Computed values

Cs2Pb2Cl3Br3 [Pmmm] (+0.8% uniaxial strain along [010]) was studied in DFT (PBEsol), where its hole effective mass (harmonic mean over directions) equals 0.153 m_e, its ΔE vs. the undeformed cell equals 0.298 meV atom⁻¹ and its tension-positive uniaxial stress equals 0.401 GPa.
Within DFT (PBE), α-GaAsO4 [P3121, #152] (biaxially strained by +1.5% in the (11-20) plane) is found to have a relative change in the (11-20) interplanar spacing of -1.166 %.
monoclinic La2LuScO6 [Pm, #6] was studied in DFT (PBEsol), where its electron band mass equals 0.64 m_e.
hexagonal KSn2AsBr2 [P-6m2, #187] was studied in DFT (PBEsol), where its lattice constant a equals 4.153 Å, its lattice parameter c equals 12.00 Å, its calculated density equals 4.735 g/cm^3 and its nearest-neighbor distance averaged over all atoms equals 3.062 Å.
Within DFT (PBE), rhombohedral ZnSiAsSb [R3m, #160] is found to have a V/N of 26 Å³/atom.
Within PET-OMat-S (machine-learned potential), Cu2SnPAs [P4mm] is found to have a wavenumber of the lowest-lying optical phonon at the Brillouin zone centre (negative if imaginary) of 53.94 cm-1.
Within DFT-LDA, WMo2VS8 [Imm2] (-2.4% biaxial strain in the (010) plane) is found to have a V/N of 16 Å³/atom.
Within HSEsol, Ba2InTaO6 [Fm-3m] is found to have a computed lowest direct band-gap energy E_dir of 5.806 eV.
Within MACE-MPA-0 (machine-learned potential), orthorhombic Bi4O4TeSe [Cmmm, #65] (+1% strain applied along the [010] axis) is found to have a ΔE vs. the undeformed cell of 0.510 meV atom⁻¹ and a tension-positive uniaxial stress of 0.821 GPa.
monoclinic NbSnS2Se2 [P2/m, #10] (biaxially strained by -2.4% in the (100) plane) was studied in PBE+D3(BJ), where its V/N equals 22 Å³/atom.
D022 TiAl3 was studied in r2SCAN meta-GGA, where its elastic constant C33 equals 236.6 GPa, its elastic constant C44 equals 104.6 GPa, its Poisson's ratio from the Hill-averaged bulk and shear moduli equals 0.172, its isotropic aggregate VP equals 8.462 km s⁻¹, its polycrystalline transverse sound velocity equals 5.325 km s⁻¹ and its Debye temperature derived from elastic moduli equals 697.8 K. In the lab, it shows a C33 of 217.5 GPa (tetragonal, single crystal), a C44 of 92 GPa (tetragonal, single crystal), a Poisson's ratio of 0.16 (single crystal) and a Debye temperature of 681 K (single crystal, 295 K, from elastic constants, ultrasonic velocities).
Within DFT-LDA, orthorhombic KAgPdBr4 [Pmmm, #47] (remark: without LO-TO splitting) is found to have a highest-frequency Γ mode without LO–TO splitting of 271 cm-1.
Within DFT (PBEsol), monoclinic Sc3InGa2N6 [Cm, #8] (+1.5% equibiaxial strain in (001), other strain components zero) is found to have an electron band mass of 0.47 m_e.
Within PBE+D3(BJ)+SOC, cubic SrF2 [Fm-3m] (remark: without LO-TO splitting) is found to have a highest-frequency Γ mode without LO–TO splitting of 295 cm-1. Experiment gives it a highest zone-centre phonon of 383 cm⁻¹ (fluorite, 300 K).
Within DFT (PBE), orthorhombic Sr3NbRu2O9 [Cmmm, #65] (biaxially strained by -2% in the (001) plane) is found to have a DOS within ~0.4 eV of EF of 0.355 states/eV per atom, a degree of spin polarisation around EF of -41.10 %, a maximum local spin moment of 1.090 Bohr magnetons, a ΔE vs. the undeformed cell of 12.88 meV atom⁻¹ and an average of the two in-plane principal stresses (tension taken as positive) of -7.506 GPa.
tetragonal Mg3Cd3As4 [P-42m, #111] (lattice fixed to that of Mg3Cd3P4) was studied in DFT (PBEsol), where its nearest-neighbor distance averaged over all atoms equals 2.601 Å and its As-site bond length averaged over the 6 nearest neighbours equals 2.621 Å.
A sheet of Bi2Se2Te (-1.6% biaxial strain in its plane) was studied in DFT-LDA, where its wavenumber of the lowest-lying optical phonon at the Brillouin zone centre (negative if imaginary) equals 42.25 cm-1.
Within DFT (PBEsol), hexagonal Na3Sb [P63/mmc] is found to have a lattice constant a of 5.311 Å, a lattice parameter c of 9.444 Å, a calculated density of 2.746 g/cm^3 and a nearest-neighbor distance averaged over all atoms of 3.104 Å. As measured, it has a = 5.366 Å and a density of 2.69 g/cm³ (Na3As type, X-ray density).
Within DFT (PBE), tetragonal HfZrO4 [P-4m2, #115] (remark: doubtful: it includes the strain energy of another functional's geometry) is found to have a formation energy from the elements of -3.5 eV/atom.
tetragonal Na4BaS2I2 [P4/mmm, #123] was studied in PET-MAD-S 1.6 (machine-learned potential), where its formation energy from the elements equals -1.6 eV/atom.
delafossite CuInO2 (biaxially strained by +1% in the (10-10) plane) was studied in DFT (PBEsol), where its relative change in the (10-10) interplanar spacing equals -1.018 %.
trigonal HgZnSe2 [P3m1, #156] (biaxially strained by +0.5% in the (0001) plane) was studied in Stillinger-Weber (force field), where its ΔE vs. the undeformed cell equals 0.436 meV atom⁻¹ and its average of the two in-plane principal stresses (tension taken as positive) equals 0.554 GPa.
W5Mo2C7 [Cm] (+1.2% uniaxial strain along [001]) was studied in PET-OMAD-S (machine-learned potential), where its V/N equals 10 Å³/atom.
Within r2SCAN meta-GGA, rhombohedral RbSn2Sb3O12 [R-3, #148] is found to have a computed lowest direct band-gap energy E_dir of 2.465 eV.